{"compound": "Co5Si2", "space_group": "R-3m", "method": "DFT (r2SCAN)", "formation enthalpy [eV per atom]": -0.27}
{"compound": "CsCl-type ScRu", "measured": "Young's modulus = 155 GPa (B2)", "method": "DFT-PBEsol", "G [GPa]": 58, "elastic modulus [GPa]": 154}
{"compound": "LaMnSiF", "space_group": "P4/nmm, no. 129", "method": "DFT (r2SCAN)", "lattice mismatch strain on Fe(001) (best symmetry-preserving match) [%]": 0.1, "smallest commensurate supercell area on Fe(001) with at most 2% strain [Å²]": 16, "epitaxial strain on Fe(001) (best simple symmetry-preserving lattice match) [%]": 0.1, "strain ε at the optimal simple lattice match with Fe(001) [%]": 0.1}
{"compound": "Mn3Ni4Ga", "space_group": "P4/mmm", "method": "DFT (r2SCAN)", "average volume per atom [Å³ per atom]": 12.3}
{"compound": "BiFeO3", "space_group": "P4mm, no. 99", "measured": "BiFeO3 (R3c): ordered moment = 3.75 μB (for Fe); BiFeO3 (rhombohedral R3c): saturation magnetisation = 0.0149 T (film, 298 K, weak ferromagnetism, maximum field 30 kOe, substrate contribution subtracted, magnetic hysteresis loop)", "method": "r2SCAN+U", "maximum magnetic moment on an individual atom [Bohr magnetons]": 3.73, "magnetization [T]": 0.00, "lowest energy among non-FM spin configurations, referenced to FM [meV per magnetic atom]": -139}
{"compound": "NdMn2Si2", "space_group": "I4/mmm", "method": "DFT (r2SCAN)", "density [g/cm³]": 5.80, "E_hull (compound itself excluded from the hull) [meV/atom]": -82, "electronic density of states at the Fermi level N(EF) [per eV per atom]": 0.63}
{"compound": "Mn2NiTe", "space_group": "Cmme, no. 67", "method": "DFT (r2SCAN)", "maximum magnetic moment on an individual atom [Bohr magnetons]": 3.86, "magnetization [T]": 0.00, "magnitude of the spin polarisation of the Fermi-level density of states [%]": 0.0, "lowest energy among non-FM spin configurations, referenced to FM [meV per magnetic atom]": -75.1}
{"compound": "TiOsP", "space_group": "P-62m, no. 189", "method": "DFT (r2SCAN)", "formation enthalpy [eV per atom]": -0.91}
{"compound": "zinc-blende MnAs", "measured": "MnAs (hexagonal, P63/mmc): density = 6.2 g/cm³ (X-ray diffraction)", "method": "DFT (r2SCAN)", "density [g/cm³]": 4.61, "E_hull (compound itself excluded from the hull) [meV/atom]": 282, "cohesive energy (E_coh) [eV per atom]": 3.21, "electronic density of states at the Fermi level N(EF) [per eV per atom]": 0.35}
{"compound": "ThMnGeO", "space_group": "P4/nmm, no. 129", "method": "r2SCAN+rVV10", "magnetic moment per atom [μB per atom]": 0.00}
{"compound": "B2 HfRh", "measured": "volume = 16.80 Å³/atom (diffraction)", "method": "DFT-PBEsol", "average volume per atom [Å³ per atom]": 16.9}
{"compound": "Mn4AsP3", "space_group": "P-6m2, no. 187", "method": "DFT (r2SCAN)", "maximum magnetic moment on an individual atom [Bohr magnetons]": 3.51, "magnetization [T]": 0.00, "magnitude of the spin polarisation of the Fermi-level density of states [%]": 0.0, "lowest energy among non-FM spin configurations, referenced to FM [meV per magnetic atom]": -179}
{"compound": "Cr2Al", "space_group": "I4/mmm, no. 139", "measured": "density = 5.633 g/cm³ (X-ray)", "method": "DFT (r2SCAN)", "density [g/cm³]": 5.42, "cohesive energy (E_coh) [eV per atom]": 3.67, "electronic density of states at the Fermi level N(EF) [per eV per atom]": 0.09}
{"compound": "Mn2IrTe", "space_group": "P4/nmm, no. 129", "method": "DFT (r2SCAN)", "average volume per atom [Å³ per atom]": 20.4}
{"compound": "Mn2Fe9Co9", "space_group": "P4/mmm, no. 123", "method": "DFT (r2SCAN)", "computed bandgap energy [eV]": 0.00}
{"compound": "Mn2AsP", "space_group": "Pmma, no. 51", "method": "DFT (r2SCAN)", "average volume per atom [Å³ per atom]": 16.1}
{"compound": "monoclinic Li2CO3", "method": "DFT (r2SCAN)", "magnetic moment per atom [μB per atom]": 0.00}
{"compound": "B2 HfOs", "method": "DFT (r2SCAN)", "G [GPa]": 131, "elastic modulus [GPa]": 331}
{"compound": "SrMnFeAs2", "space_group": "P-3m1", "method": "DFT (r2SCAN)", "average volume per atom [Å³ per atom]": 22.1}
{"compound": "MnCo", "space_group": "Pm-3m, no. 221", "method": "DFT (r2SCAN)", "formation enthalpy [eV per atom]": -0.12}
{"compound": "YZnAsO", "space_group": "R-3m, no. 166", "measured": "YZnAsO (P4/nmm): band gap = 1.9 eV (optical)", "method": "hybrid DFT (HSE06)", "computed minimum direct energy gap [eV]": 1.57}
{"compound": "Nd2Cr9O10", "space_group": "P-42m, no. 111", "method": "DFT (r2SCAN)", "formation enthalpy [eV per atom]": -2.05}
{"compound": "Mn2OCl4", "space_group": "I4_1/amd, no. 141", "method": "r2SCAN+U", "density [g/cm³]": 2.93, "E_hull (compound itself excluded from the hull) [meV/atom]": 239, "electronic density of states at the Fermi level N(EF) [per eV per atom]": 0.18}
{"compound": "Mg2NiCo2Se5", "space_group": "P-4m2, no. 115", "method": "DFT (r2SCAN)", "maximum magnetic moment on an individual atom [Bohr magnetons]": 2.32, "magnetization [T]": 0.00, "magnitude of the spin polarisation of the Fermi-level density of states [%]": 0.0}